{"formula": "cubic perovskite SrSiO3", "case": "-2.4% uniaxial strain along [110]", "xc": "LDA", "volume [Å³ per atom]": 9.5, "experiment": "unstrained SrSiO3 (C2/c): volume = 14.92 Å³/atom (293 K, diffraction)"}